First-principles data

We ran CHGNet 0.3.0 (machine-learned potential) on TaMoO4 [P-42_1m, No. 113] (remark: doubtful: it relaxed to a cell whose proportions differ from the given one's by over 8%) and found that its cell volume per atom is 12.5 Å3/atom. We ran BEEF-vdW on TiPt2Ag [I4/mmm] and found that its in-plane ρλ product is 17.29 10⁻¹⁶ Ω m² and its product of resistivity and electron mean free path along the c direction is 9.090 10⁻¹⁶ Ω m². When alpha-Bi2O3 [P2_1/c, No. 14] (15 GPa) is calculated with HSE06, the calculated E_gap is 2.84 eV. Measurements on Bi2O3 (α, monoclinic, P21/c) at ambient pressure find a band gap of 2.85 eV. When PbSrBa2Se4 [P2/m, No. 10] (+2.25% equibiaxial strain in (001)) is calculated with HSE06, the calculated E_gap is 2.83 eV. We ran optPBE-vdW on Ga2ZnSiN4 [Pmm2, No. 25] and found that its cell volume per atom is 11.3 Å3/atom. When Sn3Cd2O8 [C2/m, No. 12] is calculated with r2SCAN, the E_form is -1.66 eV per atom. We ran HSE06 on Sc2BiAs [R-3m] and found that its calculated E_gap is 0.00 eV. When Ti6N [P-31m, No. 162] (+1% equibiaxial strain in (0001)) is calculated with HSE06, the average DOS within approximately ±0.2 eV of the Fermi level is 0.442 states/eV per atom, the energy difference ΔE with respect to the unstrained lattice is 3.049 meV per atom and the average in-plane stress (tensile positive) is 3.164 GPa. When Rb2CN2 [C2/m, No. 12] is calculated with PBEsol (remark: doubtful), the orientationally averaged effective hole mass (harmonic average) is 2.392 m_0. We ran PBEsol on Zn3BeSeTeS2 [Pmm2, No. 25] (remark: doubtful) and found that its total (electronic + ionic) dielectric constant is 10.0. When ScIrSn [F-43m] is calculated with PBEsol, the lowest zone-centre optic mode frequency (negative when imaginary) is 135.9 cm⁻¹, the electron-phonon coupling parameter is 1.301 and the electron MFP at 300 K is 2.145 nm. We ran DD-RSH-CAM on 4H-SnS2 [P63mc] (at 2 GPa) and found that its calculated E_gap is 2.11 eV. In the lab, SnS2 (4-layer polytype, P63mc) at ambient pressure shows a band gap of 2.22 eV (optical absorption). We ran r2SCAN on AlPdLi2 [F-43m, No. 216] (lattice parameters set to Li2PdIn values) and found that its average DOS within approximately ±0.2 eV of the Fermi level is 0.390 states/eV per atom and its average Fermi velocity is 8.415 10⁵ m/s. We ran PBEsol on AlGaAg2O4 [P-6m2, No. 187] and found that its bulk modulus B is 163 GPa. When MoPAs [Cmc21] (-2.25% biaxial strain in the (001) plane) is calculated with r2SCAN, the average DOS within approximately ±0.2 eV of the Fermi level is 0.145 states/eV per atom, the energy difference ΔE with respect to the unstrained lattice is 17.70 meV per atom and the average in-plane stress (tensile positive) is -8.203 GPa. We ran rev-vdW-DF2 on Nb3Ta2 [Fmmm, No. 69] and found that its average DOS within approximately ±0.2 eV of the Fermi level is 1.484 states/eV per atom.